## AgInSe2 [R-3m]
PET-MAD-S 1.6 (machine-learned potential) results
cell volume per atom: 22.5 Å3/atom
experiment: AgInSe2 (I-42d): volume = 27.27 Å³/atom (diffraction)

## B2Ge2H12N2 [P21/c, No. 14], under 4 GPa
r2SCAN+rVV10 results
cell volume per atom: 7.8 Å3/atom

## Ca2O4Sn [Pbam, No. 55]
GGA-PBEsol results
cell volume per atom: 12.9 Å3/atom
experiment: volume = 13.02 Å³/atom (diffraction)

## Bi3Ca8O2P [Amm2, No. 38]
MACE-MPA-0 (machine-learned potential) results
cell volume per atom: 26.3 Å3/atom

## Co7Ni [P-6m2, No. 187]
GGA-PBEsol results
cell volume per atom: 10.3 Å3/atom

## BaCaO6Ti2 [Amm2, No. 38]
SevenNet-l3i5 (machine-learned potential) results
cell volume per atom: 12.7 Å3/atom

## AgCo6Cu [Pmm2, No. 25], under 5 GPa
CHGNet 0.3.0 (machine-learned potential) results
cell volume per atom: 11.6 Å3/atom

## MgRuIn [Amm2], -2.4% biaxial strain in the (001) plane
r2SCAN meta-GGA results
cell volume per atom: 16.5 Å3/atom

## Bi4LiNb3O14 [C2/c, No. 15]
MACE-MPA-0 (machine-learned potential) results
cell volume per atom: 14.2 Å3/atom
experiment: volume = 13.56 Å³/atom (293 K, diffraction)

## InNi2Sn3 [P-4m2, No. 115]
PET-OMat-S (machine-learned potential) results
cell volume per atom: 20.4 Å3/atom

## chalcopyrite AgAlSe2, uniaxial strain ε = +0.8% along [110]
GGA-PBEsol results
cell volume per atom: 24.1 Å3/atom
experiment: unstrained AgAlSe2 (I-42d): volume = 23.83 Å³/atom (diffraction)

## CaFeP2Rh [I-4m2, No. 119]
MACE-MPA-0 (machine-learned potential) results
cell volume per atom: 15.1 Å3/atom

## Co7In [Fm-3m], at 2.5 GPa
GGA-PBEsol results
cell volume per atom: 11.3 Å3/atom

## Ba2IrO4 [I4/mmm], -0.8% biaxial strain in the (100) plane
GGA-PBEsol results
cell volume per atom: 14.8 Å3/atom

## Al3Ni2Ru [P-3m1, No. 164]
HISS results
cell volume per atom: 12.1 Å3/atom

## GeTe2 [P21/c, No. 14]
rev-vdW-DF2 results
cell volume per atom: 31.6 Å3/atom

## AsBeCaH [P3m1, No. 156]
SevenNet-0 (machine-learned potential) results
cell volume per atom: 15.1 Å3/atom

## Ba2GaNbO6 [P4/mmm, No. 123]
HSE06 hybrid DFT results
cell volume per atom: 13.2 Å3/atom

## AgIn2Sc [Fm-3m, No. 225]
GGA-PBEsol results
cell volume per atom: 20.5 Å3/atom

## Ta3Ir2PdGaAl2 [Amm2]
DFT-LDA results
cell volume per atom: 15.2 Å3/atom

## AlCo2Pb2 [P-3m1, No. 164]
DFT-LDA results
cell volume per atom: 18.3 Å3/atom

## CuSb [P21/m, No. 11]
r2SCAN meta-GGA results
cell volume per atom: 18.7 Å3/atom

## Se [R-3m, No. 166]
BEEF-vdW results
cell volume per atom: 28.1 Å3/atom
experiment: Se (P21/c): volume = 30.13 Å³/atom (diffraction)

## CoNi2Ga [P4/mmm]
r2SCAN+rVV10 results
cell volume per atom: 11.2 Å3/atom